Simulation summary

BLYP gives TlAgTe2 [I-4m2, No. 119] a lattice constant a of 3.861 Å and a lattice constant c of 18.434 Å. Measurements on TlAgTe2 (I-4m2) find a = 3.92, c = 15.22 Å (298 K).

B3LYP predicts that 7M weberite calcium pyrotantalate has a calculated band gap of 5.15 eV.

LAK gives calcite-type cobalt carbonate a spin moment of Co of 2.63 μB.

HSE06 with spin-orbit coupling gives chalcopyrite copper gallium sulfide (on the r2SCAN structure) a calculated band gap of 2.14 eV. Experiment gives CuGaS2 (I-42d) a band gap of 2.5 eV (10 K, free-exciton photoluminescence).

revPBE gives cubic zinc sulfide a lattice constant a of 5.493 Å. Measurements on it find a = 5.406 Å (zincblende).

DFT-PBEsol gives cubic thallium(III) oxide a volume of 14.9 Å³ per atom. Experiment gives it a volume of 14.61 Å³/atom (diffraction).

HSEsol predicts that monoclinic strontium aluminate has a calculated band gap of 5.94 eV. When it is measured, the band gap is 6.5 eV.

r2SCAN+D4 predicts that CdTe (cadmium telluride) has a TO phonon at Γ of 139 cm⁻¹. Measurements on CdTe (F-43m) find a zone-centre TO phonon of 140 cm⁻¹ (single crystal, 293 K, polished on pitch, infrared reflectivity).